Ni3Co3MoTa (space group Pm, monoclinic), -0.75% (001) biaxial strain; GGA-PBEsol; V/N 11.4 Å³ per atom
Sb8Te9 (space group R-3m, rhombohedral), under uniaxial strain of +1% in the [11-20] direction; PET-MAD-S 1.6+D3(BJ) (machine-learned potential); V/N 32.5 Å³ per atom; vs measured: unstrained Sb8Te9 (R-3m): volume 31.85 Å³/atom (293 K, diffraction)